| Crystal | Space group | System | Method | Remark | ω_max(Γ) [1/cm] | experimental value |
|---|---|---|---|---|---|---|
| zinc-blende AlP | F4̄3m, no. 216 | [001] axis strained uniaxially by -0.75% | LDA | without LO-TO splitting | 441 | unstrained AlP (zincblende, F-43m): zone-centre TO phonon 439.4 cm⁻¹ (single crystal) |
| CsSrFe4As4 | C2/m | - | SevenNet-l3i5 (machine-learned potential) | without LO-TO splitting | 280 | - |
| GaS | R-3m | - | LDA | without LO-TO splitting | 371 | GaS (3R rhombohedral R-3m): highest zone-centre phonon 362 cm⁻¹ (film, Raman) |
| tungsten titanium oxide (WTiO₄) | Cmmm, no. 65 | - | PET-MAD-S 1.6 (machine-learned potential) | without LO-TO splitting | 694 | - |
| In₅Sb₃Bi₂ | R3m, no. 160 | - | PET-OMat-S (machine-learned potential) | without LO-TO splitting | 161 | - |
| barium indium manganese oxide (Ba₂In₂MnO₆) | I4/mmm, no. 139 | - | PET-OMat-S (machine-learned potential) | without LO-TO splitting | 609 | - |
| W₂NbAl₉ intermetallic | P1̄, no. 2 | - | MACE-MPA-0 (machine-learned potential) | doubtful; without LO-TO splitting | 373 | - |
| CGeSi₁₄ | P4̄2m, no. 111 | - | PET-MAD-S 1.6 (machine-learned potential) | without LO-TO splitting | 617 | - |